According to r²SCAN, Mo2Ru3 (#156) (pressurized to 8 GPa) has a lattice parameter along the a axis of 2.722 Å, a lattice constant c of 21.91 Å, a ρ of 11.70 g cm⁻³, a mean NN distance of 2.664 Å, a shortest center-to-vertex distance in the Ru coordination polyhedron of 2.630 Å and a maximum first-shell Ru–neighbour separation r_max of 2.722 Å.
According to r²SCAN, stannite copper cadmium tin selenide (#121) has a lattice parameter along the a axis of 5.856 Å, a lattice constant c of 11.47 Å, a ρ of 5.691 g cm⁻³, a mean NN distance of 2.473 Å, a shortest center-to-vertex distance in the Sn coordination polyhedron of 2.584 Å and a maximum first-shell Sn–neighbour separation r_max of 2.584 Å. Measurements on it find a = 5.81 Å and a density of 5.77 g/cm³ (tetragonal).